Simulation summary

compound & symmetry & system & method & remark & result & experimental value \\
\hline
Pt2Mo-type VNi2(100) & - & thickness t = 5.0 Å & PBEsol & - & DOS within ~0.2 eV of E_F 1.598 states/eV per atom & - \\
wurtzite MgTe(11-20) & - & thickness t = 11.4 Å & HSE06@PBE & - & ionisation energy 6.33 eV & - \\
fcc Ti & - & - & MEAM (force field) & - & polycrystalline shear modulus in the Voigt-Reuss-Hill approximation 46.59 GPa; E_VRH 122.3 GPa; C11 148.6 GPa; C12 88.74 GPa; C44 62.68 GPa; isotropic Poisson ratio (VRH) 0.312 & Ti (P63/mmc): Poisson's ratio = 0.34 (>99% pure); Ti (hexagonal, P63/mmc): shear modulus = 44 GPa; Ti (α, P63/mmc): Young's modulus = 105 GPa (commercially pure) \\
Sn2GeSi5 & P-42m & neutral V_Si center (next to 1 Ge, 1 Si and 2 Sn), vs. pure elements, 32 atoms/cell & r²SCAN & - & formation energy 2.26 eV & - \\
Hf3CN2(001) & Immm & thickness t = 14.5 Å & LDA & - & DOS within ~0.2 eV of E_F 0.324 states/eV per atom & - \\
In2Hf2O7 & C2/m & - & HSE06@PBE & - & computed band gap 4.11 eV & - \\
D0a TaNi3(100) & - & thickness t = 4.3 Å & LDA & doubtful: it includes the strain energy of another functional's geometry & surface energy γ 2.94 J/m2 & - \\
PtCo2Si6 & Immm & neutral Co vacancy, 36-atom cell, from the pure elements & PBE & - & formation energy 2.81 eV & - \\
B2 FeRh(110) & - & thickness t = 6.4 Å & optB88-vdW & - & computed band gap 0.00 eV & - \\
Sc2BC2 & I4/mmm & Ti_Sc center, sublattice concentration 1/10 & r²SCAN & - & lattice parameter a 3.315 angstrom; lattice constant c 10.62 angstrom; ⟨d⟩ from the doped site to its 5 NNs 2.245 angstrom; lattice volume change on a per-atom basis -2.018 % & - \\
HfTiN(100) & Cmmm & thickness t = 10.4 Å & SevenNet-0 (machine-learned potential) & - & surface energy γ 1.75 J/m2 & - \\
Ta2NbP3(10-10) & P-62m & thickness t = 9.9 Å & PBEsol & - & computed band gap 0.00 eV & - \\
C14 ZrAl2(10-10) & P6_3/mmc & thickness t = 9.1 Å & PBEsol & - & WF 3.86 eV & - \\
alpha-cristobalite SiO2(001) & - & thickness t = 5.3 Å & LDA & - & ionisation energy 8.29 eV & SiO2 (amorphous): ionisation energy = 9.4 eV \\
HfTaNbC3 & P3m1 & neutral C_i center, vs. pure elements, 24 atoms/cell & MACE-MPA-0 (machine-learned potential) & - & formation energy 4.67 eV & - \\
In2SeS & R3m & - & LDA & doubtful: it includes the strain energy of another functional's geometry & heat of formation -0.53 eV per atom & - \\
GaYO3 & R-3c & - & PBE & - & electron effective mass m* 0.49 mₑ & - \\
half-Heusler ScNiSb & - & - & r²SCAN & - & computed max. energy gap near E_F 0.335 eV; computed E_gap (HOMO-LUMO) 0.335 eV & band gap = 0.38 eV (Arrhenius fit of resistivity) \\
SbAs(11-20) & R3m & thickness t = 4.0 Å & LDA & - & WF 4.63 eV & - \\
Mo & - & (001) film, about 8 Å thick, with Au for the outermost Mo & LDA & - & WF 5.44 eV & - \\
Bi2Sb4Te9 & C2/m & - & PBE+D3(BJ) & - & cell volume per atom 32.2 Å^3/atom & - \\
Zn3WN4 & Pmn21 & - & PBEsol & - & heat of formation -0.32 eV per atom & - \\
MoGeSi(110) & I4mm & thickness t = 4.6 Å & vdW-DF-C09 & - & WF 4.25 eV & - \\
Ag3In & P-3m1 & - & r²SCAN & - & DOS within ~0.4 eV of E_F 0.269 states/eV per atom & - \\
Cd4Hg4SSeTe6 & Pmm2 & - & PBE & - & mixing enthalpy with respect to Pmm2 Cd8SSeTe6 and Pmm2 Hg8SSeTe6 3.566 meV per atom & - \\
GaAl2N3 & P3m1 & neutral N vacancy (next to 4 Al), under +2% of biaxial strain in the (0001) plane ({111} on the underlying cubic axes), 24-atom cell, from the pure elements & PBE & - & formation energy 5.31 eV & - \\
Bi2BrI5 & Cm & - & PET-OMat-S+D3(BJ) (machine-learned potential) & - & bulk elastic modulus 10 GPa & - \\
Pb2SeTe(010) & Pmc2_1 & thickness t = 7.5 Å & PBEsol & - & surface energy γ 0.26 J/m2 & - \\
hexagonal close-packed Ru(0001) & - & thickness t = 6.4 Å & RPBE & - & DOS within ~0.2 eV of E_F 0.977 states/eV per atom & - \\
ZrMoN2 & P-6m2 & (11-20) surface, 8.8 Å film & LDA & doubtful: it includes the strain energy of another functional's geometry & surface energy γ 2.48 J/m2 & - \\
Ta2O5 & Cmmm & (010) surface, 19.7 Å film & SCAN & - & electron affinity χ 4.58 eV & Ta2O5 (phase not stated): electron affinity = 3.3 eV \\
Sb2Se3 & Pnma & two-dimensional crystal, 3L & PBE+D3(BJ) & doubtful & electron effective mass m* 0.24 mₑ & - \\